Calculated properties

Crystal & Symmetry & expt. & Theory & Result \\
\hline
Li5BiO5 & P-1 & Li5BiO5 (Cm): volume = 10.52 Å³/atom (diffraction) & DFT-r2SCAN & atomic volume 10 Å3/atom \\
TaRuSb & F-43m & - & DFT-PBEsol & PBEsol (∂P/∂T)_V at room temperature 3.30 MPa/K \\
H$_{4}$MgRuZr$_{2}$ & No. 123 & - & DFT-PBEsol & net magnetization 0.0 Bohr magnetons per atom \\
CNa$_{2}$O$_{3}$ & No. 12 & volume = 11.56 Å³/atom (295 K, diffraction) & DFT-HSE06 & atomic volume 12 Å3/atom \\
BiIrSc & No. 216 & - & DFT-PBEsol & net magnetization 0.0 Bohr magnetons per atom \\
LiSr3NbN4 & Pnna & - & DFT-r2SCAN & net magnetization 0.0 Bohr magnetons per atom \\
HfO$_{4}$Ti & No. 13 & - & DFT-r2SCAN & modulus of rigidity 67 GPa; Young modulus 175 GPa \\
ClMg$_{2}$P & No. 166 & - & DFT-r2SCAN & atomic volume 20 Å3/atom \\
FLi$_{3}$O & No. 166 & - & DFT-r2SCAN & density 2.14 g cm⁻³; signed distance to the hull of all other phases (positive above) 35 meV per atom; E$_{coh}$ 4.10 eV atom⁻¹ \\
H$_{4}$Si$_{5}$ & No. 74 & - & r2SCAN+rVV10 & conduction-band effective mass 0.33 m_0 \\
PtAlO2 & P63/mmc & - & DFT-r2SCAN & density 10.18 g cm⁻³; signed distance to the hull of all other phases (positive above) -7 meV per atom; E$_{coh}$ 5.94 eV atom⁻¹; density of states at the Fermi energy 0.12 per eV per atom \\
GeMgNa$_{2}$S$_{4}$ & No. 82 & - & DFT-r2SCAN & ΔH$_{f}$ -1.2 eV atom⁻¹ \\